r2SCAN+rVV10 gives Y2Se2S(101) (Immm) (top layer YSe, then S, from the bulk band edges) an E_vac − E_VBM of 4.68 eV. r2SCAN+rVV10 predicts that SiSeS(001) (C2/m) (top layer Se, then S, from the bulk band edges) has an E_vac − E_VBM of 5.96 eV. HSE gives ordered GeSe0.5S0.5(110) (Pmc21) (top layer SeS, then Ge, from the bulk band edges) an E_vac − E_VBM of 5.57 eV. Experiment gives GeSe0.5S0.5 (alloy, Pnma) an ionisation energy of 5.6 eV (XPS). HSE predicts that SrNi2(PO4)2·2H2O(20-1) (C2/m) (top layer half a plane of SrNi2, then 2 O, from the bulk band edges) has an E_vac − E_VBM of 6.56 eV. HSE gives Nowotny–Juza LiZnN(110) (top layer LiZnN, then LiZnN, from the bulk band edges) an E_vac − E_VBM of 4.19 eV. r²SCAN gives RhBO3(0001) (R-3c) (top layer half a plane of Rh, then BO3, from the bulk band edges) an E_vac − E_VBM of 5.83 eV. HSE gives Sr2CaTeO6(10-1) (P21/c) (top layer O, then O, from the bulk band edges) an E_vac − E_VBM of 7.08 eV. HSE gives a (001)-oriented surface of CuFeO(PO4) (Pnma) (top layer 2 O, then Fe, from the bulk band edges) an E_vac − E_VBM of 7.59 eV.